Computed values

When a (010)-oriented monoclinic Sc<sub>4</sub>BBrCl<sub>4</sub> surface [C2/m, no. 12] (slab thickness = 7.1 Å) is calculated with HSE06, the ionization potential is 2.6 eV.
We ran r2SCAN+SOC on the (100) surface of tetragonal hafnium monosulfide (HfS) [I4<sub>1</sub>md, no. 109] (slab thickness = 11.8 Å) and found that its ionization potential is 4.2 eV.
We ran SCAN+rVV10 on a sheet of monoclinic Hf<sub>2</sub>ZrS<sub>4</sub>Te<sub>2</sub> [C2/m, no. 12] (layer count 2) and found that its ionization potential is 5.2 eV.
We ran r2SCAN on a (001)-oriented orthorhombic BiAlO<sub>3</sub> surface [Pcca, no. 54] (slab thickness = 4.9 Å) and found that its ionization potential is 5.1 eV.
We ran r2SCAN on the (0001) surface of HoOF [R-3m] (6.3 Å film) and found that its ionization potential is 6.1 eV.
We ran PBEsol on a (100)-oriented orthorhombic Ca<sub>2</sub>MgSe<sub>3</sub> surface [Immm, no. 71] (slab thickness = 6.1 Å) and found that its ionization potential is 4.1 eV.
We ran HISS on a (010)-oriented monoclinic LiSnBr<sub>3</sub> surface [P2<sub>1</sub>/m, no. 11] (slab thickness = 6.5 Å) and found that its ionization potential is 6.7 eV.
We ran LDA+SOC on a sheet of rhombohedral BiScTe<sub>3</sub> [R3m, no. 160] (layer count 2) (remark: doubtful) and found that its ionization potential is 5.3 eV.
We ran r2SCAN on a (110)-oriented orthorhombic Rb<sub>2</sub>KOCl surface [Cmcm, no. 63] (slab thickness = 11.8 Å) and found that its ionization potential is 1.9 eV.
We ran MS0 on a sheet of ScTeI and found that its ionization potential is 5.5 eV.
When Sb2Se3 (orthorhombic, Pbnm setting, Pnma) is measured, the ionisation energy is 5.13 eV ((100) face, XPS valence band edge and secondary electron cut-off). When a sheet of monoclinic antimony selenide (Sb<sub>2</sub>Se<sub>3</sub>) [P2<sub>1</sub>/c, no. 14] (number of layers: 1) is calculated with rVV10, the ionization potential is 5.2 eV.
When a sheet of GeP is calculated with HSE06, the ionization potential is 6.2 eV.